- Fe15Co in Pm-3m: PBEsol magnetic moment 2.2 μ_B/atom
- Ti2VMoSi4 in Pmm2: PBE E_f -0.4 eV/atom
- 2H-SnS2: PBE+D3(BJ) calculated min. direct gap 1.735 eV [lab value: smallest direct gap = 2.88 eV (CdI2 type, single crystal, forbidden direct transitions, optical absorption)]
- Ge4SSe2Te in Pm, (001) biaxial strain, ε = +0.75%: rVV10 unit-cell edge length a 4.606 angstrom, unit cell dimension b 4.006 angstrom, c 11.30 angstrom, density 4.844 g/cm^3, mean nearest-neighbor separation 2.586 angstrom, shortest Te nearest-neighbour distance 2.781 angstrom
- B3 HfN: r²SCAN density of states within about 0.2 eV of the Fermi energy 0.299 states/eV per atom
- Tl3AsS3 in R3m: HSE06@PBE calculated energy gap 1.3 eV
- zincblende ZnS in F-43m, (001) biaxial strain, ε = -2.4%: PBE volume 20 Å³ per atom [lab value: unstrained ZnS (F-43m): volume = 20.51 Å³/atom (diffraction)]
- ordered SnS0.75Se0.25, 2D sheet, both in-plane lattice constants changed by +1.5%: RPBE (remark: doubtful) electron affinity (EA) 3.1 eV